Simulation summary

When alpha-MnMoO4 is calculated with r²SCAN+D3 (remark: D3 may have made this false), the unit-cell parameter a is 10.442 Å, the unit cell dimension b is 9.429 Å, the unit cell dimension c is 7.121 Å and the unit-cell angle β is 106.94 °. In experiments on MnMoO4 (C2/m), a = 10.469, b = 9.516, c = 7.143 Å (single crystal, single-crystal X-ray diffraction, on the paper's own axes).
We ran DFT-LDA on sulvanite Cu3VS4 and found that its unit-cell parameter a is 5.243 Å. Measurements on Cu3VS4 (P-43m) find a = 5.398 Å (cubic).
When CsCl-type NiGa is calculated with revPBE, the unit-cell parameter a is 2.937 Å. When it is measured, a = 2.896 Å.
We ran AM05 on ZnSeO3 (space group Pbca) and found that its unit-cell parameter a is 6.267 Å, its unit cell dimension b is 11.884 Å and its unit cell dimension c is 7.469 Å. Experiment gives ZnSeO3 (Pbca) a = 6.225, b = 11.976, c = 7.188 Å (diffraction, on the paper's own axes).
When pyrochlore Yb2Ti2O7 is calculated with LAK, the unit-cell parameter a is 10.093 Å. When Yb2Ti2O7 (Fd-3m) is measured, a = 10.03 Å (cubic pyrochlore, 300 K, powder X-ray diffraction).
We ran optB88-vdW on CdCl2-type FeCl2 and found that its unit-cell parameter a is 3.507 Å and its unit cell dimension c is 17.550 Å. Measurements on it find a = 3.579 Å (CdCl2 type).
We ran revPBE+D3 on aluminate sodalite Ca4Al6WO16 (space group I-43m) (remark: D3 may have made this false) and found that its unit-cell parameter a is 9.389 Å. Measurements on it find a = 9.29 Å (diffraction).
When Li2ZrF6 (space group P-31m) is calculated with vdW-DF-cx, the unit-cell parameter a is 5.011 Å and the unit cell dimension c is 4.667 Å. Experiment gives it a = 4.98, c = 4.66 Å.
When AlH3 (space group R-3c) is calculated with HSEsol, the unit-cell parameter a is 4.341 Å and the unit cell dimension c is 11.702 Å. When it is measured, a = 4.449, c = 11.804 Å (powder).
When L12 CrPt3 (space group Pm-3m) is calculated with HSE06+D3, the unit-cell parameter a is 3.852 Å. Experiment gives it a = 3.874 Å (quoted Cr-Cr distance along the cube edge).
When t-Na3SbS4 is calculated with PBE+D3, the unit-cell parameter a is 7.033 Å and the unit cell dimension c is 7.137 Å. As measured, it has a = 7.167, c = 7.299 Å (298 K, powder XRD).
When benitoite-type BaTiSi3O9 is calculated with DFT-LDA, the unit-cell parameter a is 6.557 Å and the unit cell dimension c is 9.746 Å. Experiment gives it a = 6.64, c = 9.795 Å (benitoite).